Calculated properties

HSE predicts that PtSnMoSe6 [P3m1] has a calculated E_g of 0.00 eV.
HSE gives ZrPtAu7 [Imm2, no. 44] a calculated E_g of 0.00 eV.
HSE gives SrCaMgAl7 [P-4m2] (at 8 GPa) a calculated E_g of 0.00 eV.
DFT-LDA gives CrNi3Al2 [Cmmm] (spins parallel) a calculated E_g of 0.00 eV.
TPSSh predicts that alpha-silver gallium oxide has a calculated E_g of 1.48 eV. When it is measured, the band gap is 2.4 eV (α).
HSE predicts that Fr2NiF6 [Fm-3m] has a calculated E_g of 4.45 eV.
r2SCAN+SOC gives Ag3Pd2Sn [C2, no. 5] (7.5 GPa) a calculated E_g of 0.00 eV.
HISS+SOC gives PbSi5Ge6 [P3m1, no. 156] a calculated E_g of 0.00 eV.
HSE gives BaCu4As2 [R-3m, no. 166] a calculated E_g of 0.00 eV.
WC gives BeMg3Se2Te2 [Pmm2, no. 25] a calculated E_g of 1.89 eV.
r²SCAN predicts that SrCaSnP2 [Cmc21] (on the lattice of SrCaZnP2) (remark: doubtful: the gap is so narrow that the bands may be crossed or inverted) has a calculated E_g of 0.07 eV.
HSEsol predicts that RuNi2Al3 [P-3m1, no. 164] (biaxial ε_∥ = +0.75%, (11-20) plane) has a calculated E_g of 0.00 eV.
HSE predicts that tetragonal molybdenum monoboride (under uniaxial strain of -1.5% in the [001] direction) has a calculated E_g of 0.00 eV. Experimentally, unstrained MoB (α, I41/amd) has a band gap of 0 eV (metallic, no gap).
HSE gives ordered TiCoSi0.5Ge0.5 [Pm, no. 6] (Pm configuration, 42% heteroatomic pairs) a calculated E_g of 0.00 eV.
HSE predicts that sodium trichloride [R-3m, no. 166] has a calculated E_g of 3.56 eV.
HSE predicts that Sc3PbO [Pm-3m, no. 221] has a calculated E_g of 0.00 eV.
HSE gives IrGe4 [P3_121, no. 152] a calculated E_g of 0.00 eV.
BEEF-vdW predicts that MgCoPd2B [P4/mmm, no. 123] has a calculated E_g of 0.00 eV.
HSE gives CuAuLi8 [I4_1/a, no. 88] (biaxial ε_∥ = +1%, (001) plane) a calculated E_g of 0.00 eV.
HSE predicts that B2 TiRu [Pm-3m, no. 221] has a calculated E_g of 0.00 eV. Measurements on TiRu (Pm-3m) find a band gap of 0 eV (B2, a metal, no gap).
HISS predicts that ZnCrF6 [R-3, no. 148] has a calculated E_g of 4.50 eV.
r²SCAN predicts that cubic BTO [Pm-3m, no. 221] (biaxial ε_∥ = -1.6%, (001) plane) has a calculated E_g of 2.17 eV. Experimentally, unstrained BaTiO3 (Pm-3m) has a band gap of 3.41 eV (thermal gap from high-temperature equilibrium conductivity (above 600 C), conductivity minimum vs PO2).
r2SCAN+rVV10 gives PtNiF2 [R-3m, no. 166] (biaxial ε_∥ = +1.2%, (0001) plane) a calculated E_g of 0.00 eV.
HSE gives SrZn3Ga [I4mm, no. 107] a calculated E_g of 0.00 eV.
GGA-PBEsol gives orthorhombic bismuth(III) selenide (under +1.5% shear between [010] and [001]) a calculated E_g of 0.88 eV. As measured, unstrained Bi2Se3 (tetradymite type, R-3m) has a band gap of 0.28 eV.
LC-ωPBE predicts that β-GaS [P63/mmc] (+6.75% shear strain between [11-20] and [1-100]) has a calculated E_g of 6.82 eV. Experimentally, unstrained GaS (P63/mmc) has a band gap of 2.5 eV.
rev-vdW-DF2 predicts that ordered GaSe0.5S0.5 [R3m, no. 160] (R3m configuration, 50% heteroatomic pairs) has a calculated E_g of 0.95 eV.
evGW0@r2SCAN gives Al2GeSe [I-42d, no. 122] (4 GPa) a calculated E_g of 1.86 eV.
HSE06+D3(BJ) gives C26H16O2 [P2/c, no. 13] a calculated E_g of 3.35 eV.
HSE predicts that BaGe7P12 [R-3] (+2% biaxial strain in the (0001) plane, other dimensions held) has a calculated E_g of 1.57 eV. Experimentally, unstrained BaGe7P12 (R-3) has a band gap of 1.6 eV (powder, diffuse reflectance).
DD-r2SCANH predicts that CsCrS2O8 [P-3, no. 147] has a calculated E_g of 7.33 eV.
PBEsol0 predicts that TiSn3SSe7 [P3m1, no. 156] (biaxial ε_∥ = -0.75%, (0001) plane) has a calculated E_g of 1.26 eV.